Simulation summary

silicon dioxide (space group P6322, hexagonal), (0001) plane strained biaxially by +2.4%, remaining dimensions unchanged; rSCAN; theoretical minimum direct energy gap 5.938 eV [expt.: unstrained SiO2 (P42/mnm): optical gap = 8.75 eV (single crystal, 290 K, optical absorption threshold)]
Ni2AsBr (space group P-6m2, hexagonal); GGA-PBEsol; a-axis lattice constant 3.546 Å; lattice parameter c 5.780 Å; mass per unit volume 7.181 g/cc; mean nearest-neighbor separation 2.446 Å; min. Ni–1NN distance 2.378 Å; maximum distance from Ni to its first-shell neighbors 2.648 Å
Sn4S5Se3 (space group P3m1), -0.5% biaxial strain in the (0001) plane; PBE+D3(BJ) (remark: doubtful: the gap is so narrow that the bands may be inverted); hole eff. mass (directional harmonic avg.) 0.580 m_e
HgZn5O6 (space group P3m1, trigonal); GGA-PBE; formation energy from the elements -1.20 eV per atom
MgSnO2 (space group Imma, orthorhombic), Imm2 ordering; HSEsol; theoretical bandgap 2.51 eV
Sm2Fe2In (space group P4/mbm); GGA-PBE; average volume per atom 21.8 Å^3/atom
EuIr3Ge7 (space group R-3c, rhombohedral); PBE+U; average volume per atom 17.7 Å^3/atom
LuYNi4Si4 (space group C2/m, monoclinic); SevenNet-l3i5 (machine-learned potential); bulk modulus B 139 GPa
BaRu2P2 (space group I4/mmm, tetragonal); GGA-PBEsol; mass per unit volume 6.929 g/cc; mean nearest-neighbor separation 2.522 Å; a-axis lattice constant 4.015 Å; lattice parameter c 11.94 Å; mean bond length between the Ru site and its 4 nearest neighbours 2.306 Å
PtCu5Al2 (space group R-3m, rhombohedral), pressure: 2 GPa; r2SCAN meta-GGA; density of states N(E) averaged over approximately EF ± 0.2 eV 0.242 states/eV per atom
HfTaSSe3, sheet; AM05; density of states N(E) averaged over approximately EF ± 0.2 eV 0.327 states/eV per atom
NbMoO5 (space group Amm2, orthorhombic), +2% (010) biaxial strain; GGA-PBEsol; theoretical bandgap 0.00 eV
Ag2Hg2Cl3Br (space group Pmm2); GGA-PBE; density of states N(E) averaged over approximately EF ± 0.2 eV 0.132 states/eV per atom
indium gallium zinc oxide (space group R3m, rhombohedral); PBE+U; theoretical minimum direct energy gap 1.657 eV [expt.: InGaZnO4 (R-3m): band gap = 3.27 eV (powder, optical gap)]
cadmium(II) carbonate (space group Pnma, orthorhombic); GGA-PBEsol; mass per unit volume 5.300 g/cc; mean nearest-neighbor separation 1.495 Å; a-axis lattice constant 5.747 Å; unit cell dimension b 5.101 Å; lattice parameter c 7.371 Å; mean bond length between the Cd site and its 12 nearest neighbours 2.599 Å [expt.: CdCO3 (otavite, calcite type, R-3c): density = 4.96 g/cm³ (specific gravity)]
ScLuAl2O6 (space group P-3m1); GGA-PBE; hole eff. mass (directional harmonic avg.) 1.127 m_e
ordered ZnSe0.5Te0.5 (space group P2, monoclinic); Stillinger-Weber (force field) (remark: doubtful: it relaxed to a cell whose proportions differ from the given one's by over 8%; without LO-TO splitting); ω_max(Γ) 293 cm^-1
W2Sn2S5Te3 (space group P3m1, trigonal), -0.5% (0001) biaxial strain; r²SCAN+D3(BJ); a-axis lattice constant 3.356 Å; lattice parameter c 27.78 Å; mass per unit volume 7.037 g/cc; mean nearest-neighbor separation 2.688 Å; min. Te–1NN distance 2.709 Å; maximum distance from Te to its first-shell neighbors 3.828 Å
Cd3B2Pb3C2 (space group P-6m2); DFT-LDA (remark: doubtful: it includes the strain energy of another functional's geometry); formation energy from the elements 1.24 eV per atom
SnIn2GeO6 (space group R3, rhombohedral); SevenNet-l3i5 (machine-learned potential); softest optical mode frequency at q = 0 (negative if unstable) 91.81 cm^-1
Te2MoO9 (space group P-3m1); GGA-PBEsol; mass per unit volume 5.065 g/cc; mean nearest-neighbor separation 1.887 Å; a-axis lattice constant 5.350 Å; lattice parameter c 6.548 Å; mean bond length between the Te site and its 6 nearest neighbours 1.895 Å
Sr3Al3Si2TaO14 (space group P321); GGA-PBEsol; G_VRH 52.19 GPa; isotropic Young's modulus in the Voigt–Reuss–Hill (VRH) scheme 134.0 GPa; second-order elastic constant C11 154.5 GPa; second-order elastic constant C12 65.01 GPa; second-order elastic constant C13 74.21 GPa
ordered Mg0.25Zn0.75O (space group P3m1, trigonal), +2% (0001) biaxial strain; r2SCAN meta-GGA; hole eff. mass (directional harmonic avg.) 0.752 m_e; total energy per atom referenced to zero strain 6.158 meV/atom; ⟨σ∥⟩ (tension positive) 3.956 GPa
LiAsBr4 (space group C2/m); PBE+D3(BJ); ε∞ (isotropic average) 5.391; orientationally averaged refractive index in the long-wavelength limit 2.322
Co2Sn (space group P63/mmc), at 10 GPa; PET-OMat-S (machine-learned potential); average volume per atom 13.1 Å^3/atom [expt.: Co2Sn (P63/mmc) at ambient pressure: volume = 12.62 Å³/atom (diffraction)]
Ti3AuC (space group Pm-3m); MACE-MPA-0 (machine-learned potential); speed of sound (longitudinal, polycrystalline) 5.795 km s⁻¹; isotropic aggregate VS 2.995 km s⁻¹; ΘD (elastic) 410.9 K
GaSn (space group I-4m2, tetragonal); GGA-PBE; softest optical mode frequency at q = 0 (negative if unstable) 28.39 cm^-1
tin(II) fluoride (space group Fm-3m, cubic); GGA-PBE (remark: doubtful); structural energy difference relative to the P41212 form 68.06 meV/atom
ordered NiGe0.25Si0.75 (space group R3, rhombohedral); DFT-LDA; density of states N(E) averaged over approximately EF ± 0.2 eV 0.324 states/eV per atom
ordered ZnS0.5Se0.5 (space group P-4m2, tetragonal), (110) plane strained biaxially by +1.5%, remaining dimensions unchanged; GLLB-SC; hole eff. mass (directional harmonic avg.) 0.354 m_e
sodium ferrate(VI) (space group Cmcm, orthorhombic); HSE06 hybrid DFT; total magnetic moment per atom 0.29 μB/atom
HfZr2TiN4 (space group Cccm, orthorhombic); PET-MAD-S 1.6 (machine-learned potential); bulk modulus B 220 GPa